Computed values

Q: What does LDA give for a two-dimensional (2D) nanosheet of GeC?
A: The computed electronic band gap is 2.09 eV.

Task: estimate the HSE result for SnPtS (0 0 1) (#198) (9.2 Å film).
Answer: computed electronic band gap 1.13 eV

Task: estimate the HSE06@PBE result for 3R-MoS2 (R3m).
Answer: computed electronic band gap 1.38 eV

Task: estimate the HSE result for BiLiI4 (1 1 0) (#74) (6.3 Å film) (remark: doubtful: differences from other cells or methods may come from unequal k-meshes, smearings or other settings).
Answer: computed electronic band gap 3.03 eV

Task: estimate the HSE06@PBE result for the (001) surface of stishovite (SiO2) (P42/mnm) (4.0 Å film).
Answer: computed electronic band gap 3.82 eV
In the lab, bulk SiO2 (P42/mnm) shows an optical gap of 8.75 eV (single crystal, 290 K, optical absorption threshold).

Q: What does GGA-PBE give for ilmenite TiCoO3?
A: The computed electronic band gap is 0.00 eV.
In experiments on TiCoO3 (R-3), the band gap is 2.25 eV.

Q: What does WC give for VO2 (#62)?
A: The computed electronic band gap is 0.00 eV.
In the lab, VO2 (P21/c) shows a band gap of 0.6 eV.

Task: estimate the r2SCAN+SOC result for PtRh (1 0 1) (#123) (6.8 Å film).
Answer: computed electronic band gap 0.00 eV